DFT results

Hf<sub>2</sub>S<sub>2</sub>SeTe, 2D slab by HSE03 → computed energy gap 0.4 eV
Al<sub>6</sub>As<sub>4</sub>SbP (No. 8) by hybrid DFT (HSE06) → computed energy gap 1.9 eV
MoCrC2 (P-3m1), (10-10) surface, 7.3 Å film by DFT (PBEsol) (remark: doubtful) → computed energy gap 0.0 eV
Co<sub>2</sub>Ag<sub>2</sub>SiGe<sub>3</sub> (No. 6) by r²SCAN+rVV10 → computed energy gap 0.0 eV
eta-Ta<sub>2</sub>N<sub>3</sub>, (100) surface, film 8.2 angstroms in thickness by DFT (PBE) → computed energy gap 0.0 eV
Cs2ClBr (R-3m), (10-10) surface, 7.4 Å film by HSE06@PBE → computed energy gap 4.7 eV
SiGe (Imm2) by HSE06@PBE → computed energy gap 1.1 eV [expt.: Si0.5Ge0.5 (alloy, amorphous): optical gap 1.45 eV (film, hydrogenated a-Si,Ge:H, about 50 at.% Ge, glow discharge, Tauc plot)]
tetragonal SrTiO3 (I4/mcm) by DFT (PBE) → computed energy gap 2.0 eV [expt.: band gap 3.26 eV (perovskite, single crystal, 3 K, optical absorption)]
NiCdSn2, (10-10) film, about 7 Å thick (on the ordered crystal's own axes) by DFT (PBEsol) → computed energy gap 0.0 eV
ZnSiBi2 (R3m) by PBE+D4 → computed energy gap 0.0 eV
marcasite FeTe<sub>2</sub> by DFT (PBEsol) (remark: doubtful: the gap is so narrow that the bands may be crossed or inverted) → computed energy gap 0.0 eV [expt.: band gap 0.35 eV (electrical transport)]
CsCl-type AgY, (110) surface, film 12.7 angstroms in thickness by DFT (PBEsol) → computed energy gap 0.0 eV [expt.: bulk AgY (B2 (CsCl type), Pm-3m): band gap 0 eV (a metal, no gap)]
H<sub>2</sub>P<sub>2</sub>ZrO<sub>6</sub> (No. 164) by PBE+D3(BJ) → computed energy gap 4.3 eV
CsI3 (Pnma), (001) surface, 10.5 Å film by hybrid DFT (HSE06) → computed energy gap 2.8 eV [expt.: bulk CsI3 (Pnma): band gap 1.79 eV (single crystal)]
TaAs (No. 109), (100) surface, film 6.9 angstroms in thickness by DFT (PBEsol) → computed energy gap 0.0 eV
Al<sub>5</sub>P<sub>4</sub>As (No. 82) by HSE06@PBE → computed energy gap 2.2 eV
CeO<sub>2</sub> (No. 141) by hybrid DFT (HSE06) → computed energy gap 3.5 eV [expt.: CeO2 (cubic, Fm-3m): band gap 3.2 eV]
GeCu<sub>2</sub>O<sub>4</sub> (No. 121) by BLYP → computed energy gap 0.0 eV
BaCaSn2O6 (I-42m) by HSE06+D3(BJ) → computed energy gap 3.4 eV
Ge<sub>2</sub>SeTe (No. 11) by rev-vdW-DF2 → computed energy gap 0.2 eV
Al<sub>4</sub>AsP<sub>3</sub> (No. 215) by PBE0@PBE → computed energy gap 2.6 eV
GeSiO<sub>4</sub> (No. 20) by PBE0@PBE → computed energy gap 7.2 eV
Pt<sub>3</sub>Se<sub>4</sub>Te<sub>2</sub> (No. 156) by PBE+rVV10L → computed energy gap 0.0 eV
monoclinic ordered Cd0.5Hg0.5Te0.25S0.25Se0.5 (Pm, #6) by DFT (PBEsol) → computed energy gap 0.0 eV
Al<sub>3</sub>BiAsSb (No. 156), (11-20) surface, film 6.4 angstroms in thickness by hybrid DFT (HSE06) → computed energy gap 0.6 eV
Al<sub>3</sub>P<sub>2</sub>As (No. 44), (100) surface, film 5.9 angstroms in thickness by DFT (PBEsol) → computed energy gap 0.3 eV
CdCl2-type NiCl<sub>2</sub>, 2D slab, thickness 1 layer by rev-vdW-DF2 → computed energy gap 1.0 eV [expt.: bulk NiCl2 (R-3m): band gap 4.7 eV (single crystal, 100 K, photoconductivity)]
HgSe (No. 154), (10-10) surface, film 4.9 angstroms in thickness by DFT (PBE) → computed energy gap 0.9 eV [expt.: bulk HgSe (F-43m): band gap 0.0 eV (zero-gap material)]
CdO (No. 225) by HSEsol → computed energy gap 0.7 eV [expt.: optical gap 2.1 eV (mostly optical values, may exceed electronic gap)]
TaNbO<sub>5</sub> (No. 8), (010) surface, film 9.6 angstroms in thickness by DFT (PBE) → computed energy gap 2.1 eV
CuMnAs (No. 129), (100) surface, film 8.9 angstroms in thickness by DFT (PBEsol) (remark: not the ground state) → computed energy gap 0.0 eV
Heusler TiFe<sub>2</sub>Sn (No. 225) by DFT (r2SCAN) → computed energy gap 0.4 eV